Compound & Space group & Case & Method & Remark & Result & experimental value \\
\hline
Cu$_4$TiAs$_2$P$_2$ & No. 164 & - & r²SCAN+rVV10 & - & ΔH$_f$ -0.34 eV per atom & - \\
MgCu$_3$O$_4$ & No. 218 & - & r²SCAN+U & - & mean atomic volume 10.1 Å^3/atom & - \\
BeGe$_5$Sb$_2$ & No. 115 & start: HSE06 & G0W0 from HSE06 with spin-orbit coupling & - & G0W0 class margin 0.76 eV; E$_{inv}$ (G0W0, negative for inverted bands) 0.76 eV & - \\
Sb$_2$Po$_2$Se & No. 164 & - & HSE06 with spin-orbit coupling & - & HSE06 band gap including spin–orbit coupling 0.00 eV; E$_{inv}$ (HSE06, negative for inverted bands) -0.81 eV & - \\
Co4Ni7PtH & P4/mmm & - & r²SCAN & - & ΔH$_f$ -0.02 eV per atom & - \\
Mg$_2$(CH$_2$O$_2$N)(BO$_3$) & No. 40 & - & r²SCAN & - & theoretical direct band gap 5.10 eV & - \\
Be$_3$MgSiP$_4$ & No. 186 & - & HSE & - & theoretical bandgap 0.85 eV & - \\
Ti$_5$Si$_3$ & No. 193 & - & r²SCAN & - & elastic shear modulus 102.6 GPa; E 250 GPa & shear modulus = 96 GPa (single crystal, Hill average of elastic constants measured by resonance), Young's modulus = 235 GPa (polycrystal, nanoindentation at 50 mN) \\
Sr8Ni4O15 & C2/m & - & r²SCAN & the magnetic order is undecided & magnetization M 0.09 μB/atom & - \\
WCu$_3$O$_5$ & No. 38 & - & r²SCAN+U & - & ΔH$_f$ -1.28 eV per atom & - \\
BiGa$_2$SrAs & No. 12 & - & r²SCAN+rVV10 & - & K$_0$ 49 GPa & - \\
Sb$_4$S$_3$(11$\bar{2}$6) slab & No. 166 & - & r²SCAN+rVV10 & perhaps lowered by a distortion & γ$_{surf}$ 0.46 J/m² & - \\